Simulation summary

When zinc-blende SiGe (F-43m, No. 216) is calculated with r2SCANh, the calculated direct band gap is 2.771 eV.

We ran DFT (r2SCAN) on Si11C (P3m1, No. 156) (remark: without LO-TO splitting) and found that its top zone-centre optical mode is 717 cm⁻¹.

When MgLaPt2P2 (P-3m1, No. 164) (on the lattice of MgLaNi2P2) is calculated with HSEsol, the electronic DOS in a window of about ±0.2 eV centered on the Fermi energy is 0.297 states/eV per atom.

We ran MACE-MPA-0 (machine-learned potential) on In3AuSb4 (I-42m, No. 121) and found that its Voigt–Reuss–Hill shear modulus is 14.68 GPa, its Young's modulus (Voigt–Reuss–Hill average) is 39.35 GPa, its C11 is 50.35 GPa, its C12 is 36.08 GPa, its C13 is 36.15 GPa and its C33 is 52.41 GPa.

We ran MEAM (force field) on V5Ni (Cmmm, No. 65) and found that its lowest Γ-point phonon frequency excluding acoustic modes (imaginary reported as negative) is 121.3 cm⁻¹.

We ran PET-OMAD-S (machine-learned potential) on Mg3MoP4 (Pmn21, No. 31) (-0.5% uniaxial strain along [100]) and found that its strain energy is 0.049 meV per atom and its applied uniaxial stress (σ > 0 for tension) is -0.127 GPa.

We ran DFT (PBEsol) on cadmium selenide (P42/mnm, No. 136) and found that its lowest Γ-point phonon frequency excluding acoustic modes (imaginary reported as negative) is 12.78 cm⁻¹.

We ran DFT (r2SCAN) on TaMnIr2 (I-4m2) (remark: not the ground state) and found that its net magnetic moment μ is 0.83 μB per atom.

We ran PET-OMAD-S (machine-learned potential) on InGa3As3N (Pm, No. 6) and found that its longitudinal sound velocity vl (polycrystalline) is 4.766 km s⁻¹, its transverse acoustic velocity vT in polycrystalline form is 2.669 km s⁻¹ and its Debye temperature ΘD from the average sound velocity is 322.6 K.

When Al4S4TeSe (Imm2, No. 44) is calculated with DFT (r2SCAN), the lattice constant a is 6.891 Å, the unit cell dimension b is 7.090 Å, the cell length c is 10.30 Å, the density is 2.921 g/cc and the mean nearest-neighbour distance is 2.312 Å.

When HfTiV4 (F-43m, No. 216) is calculated with DFT (PBEsol), the lowest Γ-point phonon frequency excluding acoustic modes (imaginary reported as negative) is -82.82 cm⁻¹.

When In3AsS3 (Cm) is calculated with PET-OMAD-S (machine-learned potential), the average volume per atom is 27.7 A^3/atom.

As measured, NiSi (Pnma) has a highest zone-centre phonon of 398 cm⁻¹ (film, Raman scattering at room temperature). We ran DFT (r2SCAN) on B20 nickel monosilicide (+1.2% uniaxial strain along [001]) (remark: without LO-TO splitting) and found that its top zone-centre optical mode is 390 cm⁻¹.

We ran PET-OMAD-S (machine-learned potential) on CaMg3Te4 (Pm-3m) and found that its average volume per atom is 27.2 A^3/atom.

When Sn3Zn2SeSTe3 (Cm, No. 8) is calculated with DFT (PBEsol), the formation energy per atom is -0.30 eV atom⁻¹.

We ran DFT (LDA) on V2AuC (R-3m, No. 166) (remark: doubtful: it includes the strain energy of another functional's geometry) and found that its formation energy per atom is -0.43 eV atom⁻¹.